First-principles data

CoIr2Nb (P4/mmm) by LDA => computed energy band gap 0.0 eV
Bi2SO5 (P1) by SevenNet-l3i5 (machine-learned potential) => ΔEf -1.2 eV atom⁻¹
rock-salt cadmium telluride by r2SCAN => cell length a 6.084 Å, calculated density 7.078 g cm⁻³, mean nearest-neighbor separation 3.042 Å, shortest Cd–neighbor distance in the first coordination shell 3.042 Å, maximum first-shell bond length around cadmium 3.042 Å; vs experiment: CdTe (zincblende, F-43m): density = 5.854 g/cm³
Sr2ScAuO6 (Fm-3m), at 6 GPa by r2SCAN (remark: doubtful) => average electron effective mass 0.50 m₀
Ga4Rh2Mn (P4/mmm) by HSE06 => V/N 15 Å³ per atom
wurtzite magnesium telluride (P63mc), -3% uniaxial strain along [11-20] by r2SCAN => average electron effective mass 0.19 m₀
BiSbSe3 (Cc) by PBEsol => ΔEf -0.2 eV atom⁻¹
HfMg2GeO6 (R3), +2.4% uniaxial strain along [0001] by HSE06 => average electron effective mass 0.45 m₀
PtPdRh6 (Cmmm) by MACE-MPA-0 (machine-learned potential) => modulus of rigidity (Hill average) 119.2 GPa, Hill Young's modulus EH 309.2 GPa, Poisson's ratio (Hill) 0.297, polycrystalline P-wave velocity 5.587 km/s, transverse elastic wave velocity in the polycrystal 3.004 km/s, Debye temperature from elastic constants 410.1 K
ScBaTe2F (P4/mmm) by PET-MAD-S 1.6 (machine-learned potential) => modulus of rigidity (Hill average) 33.60 GPa, Hill Young's modulus EH 83.29 GPa, c11 106.7 GPa, c12 29.79 GPa, c13 18.58 GPa, c33 132.4 GPa
Ti4N5 (I4/m), +1.8% shear strain between [110] and [001] by PET-OMat-S (machine-learned potential) => strain energy Es 1.780 meV per atom, shearing stress 3.082 GPa
Mg3BN3 (P63/mmc) by OFR2 => V/N 12 Å³ per atom; vs experiment: volume = 12.46 Å³/atom (diffraction)
Na3MoO4 (I-42m), on the lattice of Na3CrO4 by HSE06 => computed energy band gap 1.8 eV
Bi2TiHf3As2 (P3m1) by PET-OMAD-S (machine-learned potential) => min. optical phonon freq. at Γ (imag. as negative) 67.12 cm⁻¹
BN (R3m) by LDA => computed minimum direct band gap 7.440 eV; vs experiment: BN (hexagonal (h-BN), P63/mmc): smallest direct gap = 6.4 eV (film, 300 K, photocurrent spectroscopy)
Y3TiO (Pm-3m), on the lattice of Y3ZrO by LAK => DOS within ~0.2 eV of EF 0.769 states/eV per atom, spin polarization around the Fermi energy -31.36 %, maximum local spin moment 1.450 μ_B
In2PdNiZr2Mg2 (P-4m2) by PBEsol => DOS within ~0.2 eV of EF 0.422 states/eV per atom
Pb2CaNSb (P4/mmm) by PET-OMat-S (machine-learned potential) => V/N 25 Å³ per atom
Ti6PdPt (Pm-3) by MACE-MPA-0 (machine-learned potential) (remark: without LO-TO splitting) => highest Γ-point phonon frequency 299 cm⁻¹
WTaN2 (P-6m2), -1.2% biaxial strain in the (0001) plane by PET-OMat-S (machine-learned potential) => strain energy Es 5.928 meV per atom, average in-plane stress (tensile positive) -7.250 GPa
zirconium diselenide (R3m), on the lattice of MoSe2 by MVS => computed energy band gap 0.0 eV; vs experiment: unstrained ZrSe2 (1T, P-3m1): band gap = 1.1 eV
GaAlCu2SSe3 (P1) by r2SCAN => mh* (harmonic average over directions) 0.413 m₀, modulus of rigidity (Hill average) 33.42 GPa, Hill Young's modulus EH 87.26 GPa, Poisson's ratio (Hill) 0.306, polycrystalline P-wave velocity 4.933 km/s
Zr5Sb4 (P63/mcm) by PBEsol => V/N 22 Å³ per atom
AlAu3Sr2Ge4 (P-4m2), -0.8% uniaxial strain along [001] by PBEsol => V/N 21 Å³ per atom